Calculated properties

- stannite Cu2CdSnSe4 [I-42m]: B3LYP lattice parameter a 5.979 Å, cell parameter along the c axis 11.728 Å [experiment: a = 5.832 Å (tetragonal)]
- rhombohedral Bi2MnTe4 (manganese bismuth telluride) [#166]: r2SCAN0 lattice parameter a 4.332 Å, cell parameter along the c axis 42.663 Å [experiment: a = 4.334, c = 40.91 Å (diffraction)]
- zinc-blende boron arsenide: r²SCAN C33 289 GPa, C44 157 GPa, C66 157 GPa [experiment: C44 173 GPa (single crystal, 295 K, picosecond interferometry)]
- cubic diamond (carbon): B3LYP bulk modulus 444 GPa [experiment: bulk modulus 442 GPa (diamond, ultrasonic measurement)]
- AlB2-type yttrium diboride: PBE0 mean atomic volume 12.0 Å3/atom [experiment: volume 12.12 Å³/atom (diffraction)]
- orthorhombic HgCl2 (mercuric chloride) [#62]: HSE06 calculated E_g 4.46 eV [experiment: band gap 4.4 eV]
- awaruite (FeNi3): MS2 lattice parameter a 3.500 Å [experiment: a = 3.545 Å (diffraction)]
- alpha-Li2IrO3 [C2/m]: optB86b-vdW (remark: without LO-TO splitting) top zone-centre optical mode 596 1/cm [experiment: highest zone-centre phonon 640 cm⁻¹ (powder, micro-Raman)]
- mullite-type Bi2Fe4O9: HSE06+D3 (remark: D3 may have made this false) spin moment at the Fe site 3.98 Bohr magnetons, spin moment at the O site 0.18 Bohr magnetons [experiment: ordered moment 3.52 μB (single crystal, for Fe, 15 K, single-crystal neutron diffraction)]
- B20 manganese monosilicide: LDA magnetization M 0.34 μ_B/atom [experiment: saturation moment per atom 0.2 μB (below Curie temperature)]
- half-Heusler LaPdBi: r2SCAN+D3 calculated E_g 0.38 eV [experiment: band gap 0.05 eV (polycrystal, thermal activation of resistivity above room temperature)]
- 6H-Ba3ZnSb2O9: r2SCAN0 mean atomic volume 14.1 Å3/atom [experiment: volume 14.29 Å³/atom (diffraction)]